Computed values

Cs3Ag2I [P4/mmm] by HSE06 → formation enthalpy -0.51 eV per atom
GaScO3 [Cmcm] by HSE06 → theoretical VBM–CBM gap 5.05 eV
PbSrPBr [R3m] by DSH → theoretical direct gap Eg,dir 2.225 eV
Au6InSb [Pmm2], uniaxial [100] strain of +1.5% by LDA (remark: doubtful: the k-mesh, or the interpolation on it, may be too coarse) → electronic density of states near the Fermi level (within about 0.2 eV) 0.302 states/eV per atom
RbCoF3 [P4/mmm], lattice parameters set to KCoF3 values by r2SCAN → mean NN distance 2.180 Å, ⟨dNN⟩ (Rb site, 12-fold coordination) 2.852 Å
NaBrF [I4/mmm], lattice parameters set to NaClF values by SCAN → CBM effective mass 0.76 mₑ
TiNb2 [Cmcm], -1% equibiaxial strain in (100) by r2SCAN → lattice parameter along the a axis 3.382 Å, lattice constant b 12.96 Å, unit cell dimension c 4.792 Å, theoretical density 7.388 g/cm³, mean NN distance 2.710 Å, shortest Ti–X distance (X in the first shell) 2.745 Å
RbLiIrF6 [P312] by r2SCAN (remark: doubtful: the run may have ended in a false, metastable or unconverged electronic or spin state) → frequency of the lowest Γ-point optical mode (negative values denote imaginary frequencies) -669.0 cm⁻¹
HfNiSiAs [P4/nmm] by MACE-MPA-0 (machine-learned potential) → volume per atom 15.6 Å³/atom
C8H10N2O6 [P1] by rVV10 → volume per atom 9.0 Å³/atom [measured: volume 9.63 Å³/atom (293 K, diffraction)]
CBr3F [Pnma], at a pressure of 3 GPa by DD-RSH-CAM → theoretical VBM–CBM gap 6.03 eV
Hf2TaGe2 [P4/mbm] by PBEsol → electronic density of states near the Fermi level (within about 0.2 eV) 0.385 states/eV per atom, modulus of rigidity (Hill average) 103.5 GPa, isotropic Young's modulus in the Voigt–Reuss–Hill (VRH) scheme 257.1 GPa, elastic stiffness c11 312.6 GPa, elastic stiffness c12 101.6 GPa, elastic stiffness c13 110.6 GPa
Ca2LaPt2PdGa3 [Amm2], at 6 GPa by WC → electronic density of states near the Fermi level (within about 0.2 eV) 0.534 states/eV per atom
CaSnO3 [P4/mbm], lattice parameters set to CaZrO3 values by mBJ → strong-absorption edge at α = 10 × 10⁴ cm⁻¹ 4.903 eV, 589 nm reflectivity 8.757 %, refractive index at a wavelength of 589 nm 1.841, extinction coefficient κ (λ = 589 nm) 0.000, refractive index at a wavelength of 193 nm 2.184, extinction coefficient κ (λ = 193 nm) 0.321
Zr3VAu2 [Cm] by PBEsol → electronic density of states near the Fermi level (within about 0.2 eV) 0.887 states/eV per atom
Lu2Co3NiSi4 [C222] by HISS → electronic density of states near the Fermi level (within about 0.4 eV) 0.339 states/eV per atom
La2PtNi [Pmc21] by PET-OMat-S (machine-learned potential) → frequency of the lowest Γ-point optical mode (negative values denote imaginary frequencies) 47.00 cm⁻¹
Co3CuIn2 [P3m1], at a pressure of 4.5 GPa by BLYP → magnetic moment per atom 0.71 μ_B/atom
NbWMn2 [Pm-3m] by PBEsol → formation enthalpy -0.03 eV per atom
W2Au [C2/m] by r²SCAN-L → electronic density of states near the Fermi level (within about 0.2 eV) 0.702 states/eV per atom
Fe3In2B2 [Cmmm], without spin polarization by r2SCAN (remark: doubtful: it includes the strain energy of another functional's geometry) → ΔE relative to the FM-initialized calculation 476.8 meV per Fe atom
BaAl2ZrO6 [R32], on the lattice of BaAl2TiO6 by r2SCAN → CBM effective mass 1.55 mₑ
CaIrIn [Pnma] by PBEsol → incompressibility 91 GPa
PdNi2B [Cmcm], +1% equibiaxial strain in (001) by AM05 → electronic density of states near the Fermi level (within about 0.2 eV) 0.654 states/eV per atom
TiPtNi2Si4 [Pm], -1% uniaxial strain along [001] by r2SCAN → longest Si–neighbour distance in the first coordination sphere 2.647 Å, mean transverse strain ε_trans 0.362 %
WCu5 [P-62m], lattice parameters set to WNi5 values by PBEsol → theoretical VBM–CBM gap 0.00 eV
C16H8F4I2N2O2 [P-1] by r²SCAN+D4 → theoretical VBM–CBM gap 1.97 eV
CdSr2RhO5 [Immm], -1.5% equibiaxial strain in (001) by r2SCAN → electronic density of states near the Fermi level (within about 0.2 eV) 0.223 states/eV per atom, total energy per atom referenced to zero strain 5.568 meV/atom, mean in-plane normal stress in the tension-positive convention -4.166 GPa
Ag3Hg [Pm-3m] by vdW-DF3-opt2 → electronic density of states near the Fermi level (within about 0.2 eV) 0.276 states/eV per atom, average vF 12.00 10⁵ m/s
TiIn2AlO6 [R3], +2% equibiaxial strain in (0001) by r2SCAN → lattice parameter along the a axis 5.359 Å, unit cell dimension c 13.46 Å, theoretical density 5.957 g/cm³, mean NN distance 1.997 Å, shortest In–X distance (X in the first shell) 2.147 Å, longest In–neighbour distance in the first coordination sphere 2.328 Å
CrCo [Pnma], at a pressure of 10 GPa by PBEsol → electronic density of states near the Fermi level (within about 0.2 eV) 1.112 states/eV per atom
Mg2Sc6O [Fm-3m] by MS-B86bl → electronic density of states near the Fermi level (within about 0.2 eV) 0.991 states/eV per atom